Computed values

Ni6O9Sc2 (P-31m) was studied in r2SCAN+U, where its shear modulus equals 94 GPa and its Young's modulus equals 241 GPa.
Within HSE06+D3, NNdO2Ti (P212121) is found to have a volume of 11.6 Å³ per atom.
Within r²SCAN, a neutral vacant antimony site in RuSb2Sc6 (P-62m) (Sb-rich) is found to have a formation energy of 3.81 eV.
Within r2SCAN+rVV10, AgAsCa4Se2 (I4/mmm) is found to have a volume of 26.7 Å³ per atom.
Within r2SCAN+rVV10, LaO12RbSi2Te2 (C2) is found to have a volume of 14.5 Å³ per atom.
Within r2SCAN+U+rVV10, a (110) slab of Cu2Lu2O5 (Pna21) is found to have a surface energy of 1.48 J/m².
BaCu2O5V (P212121) was studied in r²SCAN, where its formation energy equals -2.05 eV per atom.
LiNb2O5 (C2/m) was studied in a learned potential, on a structure that the potential relaxed and DFT didn't, where its volume by a learned potential, on a structure that it relaxed and DFT didn't equals 11.23 Å³ per atom, its formation energy by a learned potential, on a structure that it relaxed and DFT didn't equals -2.692 eV per atom and its energy above rivals by a learned potential, on a structure that it relaxed and DFT didn't equals 100 meV per atom.
Within r²SCAN, AlRh2Si2 (P-3m1) is found to have a density of 6.68 g/cm³, a cohesive energy of 5.49 eV/atom and a states at Fermi level of 0.253 per eV per atom.
A (111) slab of AlCuTm2 (P4/mmm) was studied in r²SCAN, where its work function equals 3.56 eV.
Within r2SCAN+U, O16V13 (I-42m) is found to have a shear modulus of 67 GPa and a Young's modulus of 180 GPa.
ordered Ge0.75Si0.25O2 (P3221) was studied in r²SCAN, where its calculated band gap equals 4.61 eV.
Within r2SCAN+U+rVV10, CuO3Ta (C2/m) is found to have a bulk modulus of 68 GPa.
Ag14Br18ILi3 (Cm) was studied in r2SCAN+D4, where its net magnetic moment equals 0.00 μB per atom.
Mg11Mo12O48 (P-1) was studied in r2SCAN+U, where its largest atomic moment equals 0.61 μB, its magnetisation equals 0.00 T and its lead of parallel spins over the best other order equals -1 meV per magnetic atom.
Within HSE06, CdI2-type O2Pt is found to have a calculated band gap of 2.97 eV. Experiment gives O2Pt (P-3m1) a band gap of 1.8 eV (nanostructure, quoted from Jin et al.).
Within r²SCAN, the (213) surface of Cu7Se4 (I41/amd) is found to have a surface energy of 0.38 J/m².
Within r²SCAN, Sc2Zr2GeS8 (P21/c) is found to have a volume of 23.0 Å³ per atom.
Within r²SCAN, NaPSn (P63mc) is found to have a density of 3.74 g/cm³, an energy above competing phases of -45 meV/atom and a cohesive energy of 2.97 eV/atom.
Within HSE06, As3Bi2K3O12 (C2/c) is found to have a calculated least direct gap of 4.95 eV and a calculated band gap with spin-orbit coupling of 4.25 eV.
Within r²SCAN, Cu11Ga4Zn (Cm) is found to have a volume of 12.3 Å³ per atom.
F9O6Rb5Ti4 (C2/c) was studied in r²SCAN, where its electron self-trapping energy equals 0.85 eV, its depth of the self-trapped electron's level equals 1.98 eV and its self-trapping energy of an electron on a metal or metalloid equals 0.85 eV.
La8MoO48Sb7Ti7W (P312) was studied in HSE06, where its calculated band gap equals 1.26 eV.
Mo2O9S (P-1) was studied in DD-r2SCANH with spin-orbit coupling, where its calculated band gap equals 3.41 eV.